According to MACE-MPA-0 (machine-learned potential), K2TaNbO6 (P4/mmm) has a bulk modulus of 167 GPa.
Measurements on SiSe2 (phase not stated) find a formation enthalpy of -177.6 kJ/mol (single crystal, 298.15 K, fluorine combustion calorimetry). At the r2SCAN+D3(BJ) level, SiSe2 (silicon(IV) selenide) (P-3m1) shows a formation energy of -0.39 eV per atom.
At the GGA-PBE level, YSc2InN4 (P2/m) (-0.5% uniaxial strain along [001]) shows a lowest optical phonon at the zone centre (negative if imaginary) of 108.4 cm⁻¹.
In the lab, TlAlF4 (C2/c) shows b = 5.074 Å (neutron powder diffraction, on the paper's own axes). In the lab, TlAlF4 (tetragonal, P4/mmm) shows a density of 6.09 g/cm³. According to GGA-PBEsol, TlAlF4 (thallium tetrafluoroaluminate) (C2/c) has a density of 6.264 g/cm³, a mean distance to the nearest neighbour of 1.947 Å, a lattice constant a of 13.57 Å, a lattice constant b of 5.064 Å, a lattice constant c of 5.094 Å and a β of the conventional cell of 111.4 °.